MnCoNi2 [Pmm2], -4.5% biaxial strain in the (001) plane; DFT-PBEsol; total magnetic moment per atom 1.0 μB/atom
hexagonal CrWN2 [P-6m2], ε_biax = -1.5% in the (0001) plane, all other strains zero; r²SCAN+rVV10; total magnetic moment per atom 0.4 μB/atom
tetragonal BaLaCo2O6 [P4/mmm], ferromagnetic; DFT-PBEsol (remark: doubtful); total magnetic moment per atom 0.4 μB/atom [observed: Ba0.5La0.5CoO3 (P4/mmm): saturation moment per atom 0.3 μB (5 K, SQUID magnetometry)]
orthorhombic VFeS2F2 [Pmm2]; SCAN; total magnetic moment per atom 0.7 μB/atom
Ba2NdIn [Fm-3m]; DFT-PBE; total magnetic moment per atom 1.1 μB/atom
hexagonal Y2VN2O2 [P-6m2], under 2.5 GPa; DFT-PBEsol; total magnetic moment per atom 0.1 μB/atom
tetragonal K3Co2Cl7 [I4/mmm]; DFT-HSE06; total magnetic moment per atom 0.5 μB/atom
MnFe2Ni3 [P4/mmm], +1% biaxial strain in the (001) plane, other dimensions held; DFT-PBE; total magnetic moment per atom 1.7 μB/atom
IrRuCl6, two-dimensional crystal, +2% uniaxial strain along the shortest lattice vector, other dimensions fixed; DFT-PBE; total magnetic moment per atom 0.1 μB/atom
hexagonal ordered Co2In0.5Al0.5 [P-6m2]; DFT (LDA); total magnetic moment per atom 0.5 μB/atom
cubic BePr3PS4 [P-43m]; DFT-PBEsol; total magnetic moment per atom 0.7 μB/atom
trigonal V2S2SeTe [P3m1]; DFT (LDA); total magnetic moment per atom 0.0 μB/atom
monoclinic Fe3NiB4 [Pm], biaxial ε∥ = +2.4%, (010) plane; WC; total magnetic moment per atom 0.3 μB/atom
Fe5Pd4Pt [P4/mmm], on the lattice of Fe5Co4Pt; optB88-vdW; total magnetic moment per atom 1.6 μB/atom
calcite-type manganese(II) carbonate, under uniaxial strain of +0.5% in the [11-20] direction; PBE+U; total magnetic moment per atom 0.0 μB/atom
hexagonal FeCo2Pd [P-6m2]; DFT-PBEsol; total magnetic moment per atom 1.5 μB/atom
EuPd2Sn2 [P4/nmm], +0.75% biaxial strain in the (100) plane; DFT-PBEsol; total magnetic moment per atom 1.4 μB/atom
rhombohedral IrCo [R-3m], under uniaxial strain of +1.2% in the [0001] direction; optB88-vdW; total magnetic moment per atom 0.0 μB/atom
trigonal WMo2ReS8 [P3m1], biaxial ε∥ = +1%, (0001) plane; PBE+D3(BJ); total magnetic moment per atom 0.0 μB/atom
GdPtHgMg [F-43m], on the lattice of GdPtHgCd; DFT-PBEsol; total magnetic moment per atom 1.8 μB/atom
CoPdB [Fmmm], on the lattice of CoNiB; DFT-PBE; total magnetic moment per atom 0.1 μB/atom
tetragonal SrCaCo2O4 [I4/mmm], biaxial ε∥ = +0.75%, (110) plane; DFT-PBE; total magnetic moment per atom 0.5 μB/atom
hexagonal NdIrAuSi3 [P-6m2]; DFT-PBEsol; total magnetic moment per atom 0.6 μB/atom
orthorhombic La2Co3 [Cmce]; DFT-r2SCAN; total magnetic moment per atom 0.6 μB/atom
orthorhombic Co2TiAg [Pmm2]; optB88-vdW; total magnetic moment per atom 0.3 μB/atom
rhombohedral BaFe2SnO6 [R3]; DFT (LDA); total magnetic moment per atom 0.0 μB/atom
hexagonal TiTa8AlC6 [P-6m2], biaxial ε∥ = -1.2%, (0001) plane; DFT-PBEsol; total magnetic moment per atom 0.0 μB/atom
tetragonal YMnAs2 [P4/nmm]; DFT-PBE; total magnetic moment per atom 0.5 μB/atom
MnZnFe4O8 [F-43m]; DFT-r2SCAN; total magnetic moment per atom 1.1 μB/atom [observed: Mn0.5Zn0.5Fe2O4 (alloy, spinel, Fd-3m): saturation moment per atom 1 μB]
orthorhombic MnZn3SeTe3 [Amm2], under 4 GPa; TASK; total magnetic moment per atom 0.6 μB/atom
rhombohedral SrCeH6 [R-3m], sheared by +1.12% between the [0001] and [1-100] axes; DFT-PBEsol; total magnetic moment per atom 0.0 μB/atom
AuCrSe2 [P-3m1]; DFT-r2SCAN; total magnetic moment per atom 0.8 μB/atom